Computed values

Crystal; Space group; System; Functional; Volume per atom [Å³/atom]; experiment
HgTiCO; P3m1; -; optB88-vdW; 15.4; -
NiAl; R-3m; +3% (0001) biaxial strain; GGA-PBEsol; 12.7; unstrained NiAl (Pm-3m): volume 11.96 Å³/atom (diffraction)
rutile NiF2; P42/mnm; -; r²SCAN; 11.0; volume 11.11 Å³/atom (diffraction)
TiVSi4; Amm2; -1.2% (010) biaxial strain; GGA-PBEsol; 13.1; -
hcp Y; P63/mmc; at 1.5 GPa; MEAM (force field); 32.1; Y (P63/mmc) at ambient pressure: volume 33.18 Å³/atom (diffraction)
Nb5CN4; P-6m2; -; GGA-PBEsol; 10.8; -
Ca2In2O5; C2/c; -; SevenNet-l3i5 (machine-learned potential); 14.2; -
TiNbO4; P-421m; -; GGA-PBEsol; 11.1; -
HfWTi2Si4; Pm; -; SevenNet-l3i5 (machine-learned potential); 15.3; -
In2AlSb2As; P3m1; -; r²SCAN; 31.0; -
InNaO; P4/mmm; +0.5% biaxial strain in the (001) plane; GGA-PBEsol; 16.7; -
LiBiO3; R-3c; +1% (0001) biaxial strain; MACE-MPA-0 (machine-learned potential); 12.6; -
Zr2WPtSi4; Pm; -; GGA-PBE; 16.6; -
β-Nb2N; P-31m; -; PET-OMat-S (machine-learned potential); 13.8; -
ordered Ga0.5In0.5P0.5Sb0.5; R3m; -0.8% strain applied along the [0001] axis; LAK; 28.5; -
Na5VO4; Pmmn; -; PBE+U; 15.0; -